In experiments on undoped ZrO2 (P21/c), the band gap is 5.5 eV. HSE06@PBE gives a Nb substitutional on Zr (Nb_Zr) in monoclinic zirconium oxide (space group #14) (1 in 8) a calculated widest band gap in the vicinity of the Fermi level of 3.942 eV, a calculated HOMO-LUMO energy gap ΔEHL of 1.061 eV, a net spin magnetic moment per cell of 1 μB and a highest spin magnetic moment among all atomic sites of 0.600 μB.
GFN1-xTB (tight binding) gives a neutral Se-on-S antisite defect (Se_S) (site 2 of 3) in a sheet of ordered WS₁.₅Se₀.₅ (36-atom cell) a calculated widest band gap in the vicinity of the Fermi level of 2.153 eV and a calculated HOMO-LUMO energy gap ΔEHL of 2.153 eV.
mBJ predicts that Ga₂Al₂SiO₈ (space group #8) has a calculated widest band gap in the vicinity of the Fermi level of 5.505 eV and a calculated HOMO-LUMO energy gap ΔEHL of 5.505 eV.
DFT (LDA) gives Br substituting for S (3-fold site) in a sheet of Bi2S3 (1 in 18) a calculated widest band gap in the vicinity of the Fermi level of 1.245 eV and a calculated HOMO-LUMO energy gap ΔEHL of 0.000 eV.
DFT (PBE) gives a neutral Na vacancy (site 1 of 2) in Na2BiNbO6 (space group R3) (30-atom cell) (remark: doubtful: the moment doesn't fit the electron count, so bands are partly filled on this k-mesh) a calculated widest band gap in the vicinity of the Fermi level of 0.974 eV and a calculated HOMO-LUMO energy gap ΔEHL of 0.000 eV.
In experiments on undoped Y2O3 (Ia-3), the band gap is 5.6 eV (approximate). hybrid DFT (HSE06) gives a Hg substitutional on Y (Hg_Y) in Y₂O₃ (yttrium(III) oxide) (space group #167) (1 in 12) a calculated widest band gap in the vicinity of the Fermi level of 3.433 eV, a calculated HOMO-LUMO energy gap ΔEHL of 0.434 eV, a net spin magnetic moment per cell of 1 μB and a highest spin magnetic moment among all atomic sites of 0.137 μB.
TPSS predicts that InAl₅Sb₆ (space group #21) has a calculated widest band gap in the vicinity of the Fermi level of 1.240 eV and a calculated HOMO-LUMO energy gap ΔEHL of 1.240 eV.
DFT (PBEsol) gives a Li substitutional on Cu (Li_Cu) in delafossite copper(I) aluminate (space group #166) (1 in 7) a calculated widest band gap in the vicinity of the Fermi level of 2.096 eV and a calculated HOMO-LUMO energy gap ΔEHL of 2.096 eV.
HSE06@PBE predicts that ZnSiO₃ (zinc metasilicate) (space group #155) has a calculated widest band gap in the vicinity of the Fermi level of 5.268 eV and a calculated HOMO-LUMO energy gap ΔEHL of 5.268 eV.
DFT (PBE) gives a neutral S-on-Li antisite defect (S_Li) in LiPS₃ (space group #12) (30-atom cell) (remark: doubtful: the moment doesn't fit the electron count, so bands are partly filled on this k-mesh) a calculated widest band gap in the vicinity of the Fermi level of 1.581 eV and a calculated HOMO-LUMO energy gap ΔEHL of 0.000 eV.
DFT (PBE) predicts that Ge substituting for P (site 5 of 5) in LiP5 (space group Pna21) (1 in 20) has a calculated widest band gap in the vicinity of the Fermi level of 0.216 eV and a calculated HOMO-LUMO energy gap ΔEHL of 0.103 eV.
HSE06@PBE predicts that a Zr substitutional on Y (Zr_Y) in tetragonal yttrium oxide chloride (1 in 8) has a calculated widest band gap in the vicinity of the Fermi level of 4.774 eV, a calculated HOMO-LUMO energy gap ΔEHL of 1.754 eV, a net spin magnetic moment per cell of 1 μB and a highest spin magnetic moment among all atomic sites of 0.537 μB.
DFT (PBEsol) gives an Os substitutional on Ru (Os_Ru) in LiRuN (space group #186) (under +1.6% of biaxial strain in the (0001) plane (on the ordered crystal's own axes), 1 in 8) a calculated widest band gap in the vicinity of the Fermi level of 0.295 eV and a calculated HOMO-LUMO energy gap ΔEHL of 0.295 eV.
As measured, Mg0.4Zn0.6O (alloy, wurtzite, P63mc) has an optical gap of 4.35 eV (film, 298 K, approximate, excitonic absorption edge, barrier layers, optical transmittance). DFT (PBE) gives a N substitutional on O (N_O) (site 4 of 5) in ordered Mg₀.₄Zn₀.₆O (space group #160) (20% N) a calculated widest band gap in the vicinity of the Fermi level of 0.681 eV and a calculated HOMO-LUMO energy gap ΔEHL of 0.000 eV.
DFT (PBE) predicts that ordered Ga₀.₅Al₀.₅P₀.₂₅Sb₀.₇₅ (space group #115) has a calculated widest band gap in the vicinity of the Fermi level of 0.464 eV and a calculated HOMO-LUMO energy gap ΔEHL of 0.464 eV.
RPBE predicts that ordered Na₀.₅Li₀.₅NbO₃ (space group #146) has a calculated widest band gap in the vicinity of the Fermi level of 3.179 eV and a calculated HOMO-LUMO energy gap ΔEHL of 3.179 eV.